DFT results

hexalithium disilicate (P-421m) by r2SCAN+rVV10 -> bulk modulus K 90 GPa
rubidium indium telluride (RbIn3Te4) (P4/mcc) by r2SCAN+rVV10 -> bulk modulus K 24 GPa
Na2Ba2W3O12 (P1) by DFT-r2SCAN -> bulk modulus K 34 GPa
Sc7Co2Te2 (Imm2), no spin by DFT-r2SCAN -> bulk modulus K 79 GPa
potassium thallium gallium fluoride (KTl2GaF6) (R-3) by r2SCAN+rVV10 -> bulk modulus K 46 GPa
magnesium nickel ruthenium germanide (MgNiRuGe) (F-43m) by DFT-r2SCAN -> bulk modulus K 171 GPa
RbPb2Br5 (I4/mcm) by DFT-r2SCAN -> bulk modulus K 16 GPa
BaZn2GeAs (I4mm) by r2SCAN+rVV10 -> bulk modulus K 55 GPa
K2TcI6 (I4/m) by r2SCAN+rVV10 -> bulk modulus K 16 GPa
lithium yttrium phosphide (Li3YP2) (P-3m1) by DFT-r2SCAN -> bulk modulus K 65 GPa
hafnium nickel zinc hydride (Hf3Ni3Zn3H2) (P-62m) by DFT-r2SCAN -> bulk modulus K 157 GPa
Fe2ThUO6 (Pmc21) by r2SCAN+U -> bulk modulus K 167 GPa
ZnWN2 (P63/mmc) by DFT-r2SCAN -> bulk modulus K 289 GPa
Hf2Ge2TeSe (P4/nmm) by DFT-r2SCAN -> bulk modulus K 47 GPa
L21 Ru2CrGe by DFT-r2SCAN -> bulk modulus K 251 GPa
ScBeC (P63/mmc) by DFT-PBE -> bulk modulus K 165 GPa
beryllium gallium rhenium oxide (BeGaReO6) (P21) by r2SCAN+rVV10 -> bulk modulus K 32 GPa
Sr-La-Mg compound SrLaMg2 (Fm-3m) by DFT-PBE -> bulk modulus K 27 GPa
Na2Au2In (P4/mbm) by DFT-r2SCAN -> bulk modulus K 41 GPa
nickeline (nickel monoarsenide) by DFT-PBE -> bulk modulus K 135 GPa
Ba2Zn3As2O2 (I4/mmm) by DFT-r2SCAN -> bulk modulus K 69 GPa
Lu-Pt compound LuPt (Pm-3m) by DFT-PBE -> bulk modulus K 124 GPa
spinel MgTi2S4 (Fd-3m) by DFT-PBE -> bulk modulus K 76 GPa
AgHgPd2Te2 (P4mm) by r2SCAN+rVV10 -> bulk modulus K 83 GPa
IrAu4Zn5 (P4mm) by DFT-r2SCAN -> bulk modulus K 147 GPa
Ba-Pt-Ag compound BaPt2Ag3 (P6/mmm) by DFT-r2SCAN -> bulk modulus K 95 GPa
aluminum titanium tantalum oxide (AlTiTaO6) (P2) by DFT-r2SCAN -> bulk modulus K 240 GPa
LuCuGe (P63mc), no spin by DFT-r2SCAN -> bulk modulus K 105 GPa
V2O5 (P21/m) by r2SCAN+rVV10 -> bulk modulus K 53 GPa; vs experiment: V2O5 (Pmmn): bulk modulus = 50 GPa
sodium beryllium aluminum oxide (NaBe2AlO4) (P-3m1) by DFT-r2SCAN -> bulk modulus K 178 GPa
orthorhombic ruthenium diboride by DFT-PBE -> bulk modulus K 287 GPa; vs experiment: bulk modulus = 281 GPa (X-ray diffraction under pressure)
VGa3 (I4/mmm) by DFT-PBE -> bulk modulus K 115 GPa